Calculated properties

GeMoZr [Pnma] by r2SCAN → density 8.23 g/cm³, energy above competing phases -32 meV/atom, cohesive energy 5.71 eV/atom, states at Fermi level 0.40 per eV per atom
Bi3LiS5 [C2/m] by HSE06 → calculated least direct gap 1.77 eV, calculated band gap with spin-orbit coupling 1.02 eV
Rb2Sn2Te3 [P21/c] by r²SCAN+rVV10 → density 4.76 g/cm³, energy above competing phases 45 meV/atom, cohesive energy 3.01 eV/atom
(100) muriate of potash surface by r²SCAN+rVV10 → semilocal electron affinity 0.79 eV, semilocal ionisation energy 6.60 eV; vs experiment: KCl (Fm-3m): electron affinity = 0.6 eV (published photoelectric threshold minus luminescence-excitation gap), ionisation energy = 8.6 eV (slow-electron absorption)
N3ScY2 [P-3m1] by r2SCAN → magnetic moment 0.00 μB per atom
(001) CuKSe4 surface [P212121] by r²SCAN+rVV10 → surface energy 0.26 J/m²
(112) Ag8Al3 surface [C2/m] by r2SCAN → surface energy 1.01 J/m²
Bi6O12Te [R-3] by G0W0@r²SCAN → calculated band gap by G0W0 3.82 eV